HSE predicts that InGa3P2As2 (P3m1) has a calculated energy gap of 1.32 eV.

PET-OMat-S (machine-learned potential) predicts that tetragonal Na2N3Br (P4/mbm) has a lowest zone-center optical phonon frequency (negative if imaginary) of -50.78 cm⁻¹.

HISS predicts that triclinic GaPTe2Se2 (P1) has a calculated energy gap of 1.67 eV.

r²SCAN gives VRu2 (Immm) a DOS near E_F (about ±0.2 eV) of 1.293 states/eV per atom and a mean Fermi velocity ⟨v_F⟩ of 3.489 10⁵ m/s.

TPSS gives orthorhombic I4Br3F (Imm2) (remark: doubtful: it includes the strain energy of another functional's geometry) a ΔH_f of -0.32 eV/atom.

HSE predicts that tetragonal Heusler FeRh2Sn has a net magnetic moment μ of 1.07 μ_B/atom. Measurements on it find a saturation moment per atom of 0.925 μB.

r²SCAN predicts that monoclinic MgCrO4 (P21/c) (cell parameters taken from MgMoO4) has a lowest zone-center optical phonon frequency (negative if imaginary) of 43.00 cm⁻¹.

GGA-PBEsol gives hexagonal Sc2GeO (P63/mmc) a crystallographic density D_x of 5.068 g/cc, a mean distance to the closest neighbouring atom of 2.358 Å, a lattice parameter a of 3.176 Å, a cell parameter along the c axis of 13.39 Å and an avg. NN distance at the O site (6 neighbors) of 2.213 Å.